With evGW@r²SCAN, we obtain for Mg2Cd2Se3Te (space group Pm) a calculated band gap of 2.6 eV.

With optB86b-vdW, we obtain for TiPt2Se6 (space group P-3m1) (at 8 GPa) a calculated band gap of 0.0 eV.

Calculations on SO3 (space group P2_1/c) (biaxially strained by +3% in the (010) plane) with rVV10 yield a calculated band gap of 4.8 eV.

Calculations on SnSi2 (space group I-4m2) (biaxially strained by +2% in the (001) plane) with B3LYP yield a calculated band gap of 1.3 eV.

With PBEsol, we obtain for tetragonal CaWO4 (biaxially strained by +0.75% in the (001) plane) a calculated band gap of 4.1 eV.

With DD-r²SCANH, we obtain for In2Al2P3As (space group R3m) (+3% biaxial strain in the (0001) plane, other dimensions held) a calculated band gap of 1.6 eV.

When GeTe (distorted rock salt, R3m) is measured, the band gap is 0.6 eV. Calculations on cubic GeTe (space group Fm-3m) with LDA (remark: doubtful: the gap is so narrow that the bands may be crossed or inverted) yield a calculated band gap of 0.1 eV.

With r²SCAN, we obtain for Ca3VO4 (space group P2/c) a calculated band gap of 1.9 eV.

With HISS, we obtain for Ca3Pd6Sn2Pb (space group C2/m) a calculated band gap of 0.0 eV.

Calculations on ordered In0.2Al0.8Sb (space group Imm2) with HSE06 yield a calculated band gap of 1.7 eV.

Calculations on rutile CrO2 (space group P42/mnm) with HSE06 (remark: not the ground state; doubtful) yield a calculated band gap of 0.9 eV.

With GW (G₀W₀@PBEsol), we obtain for YAuSe2 (space group C2/m) a calculated band gap of 2.4 eV.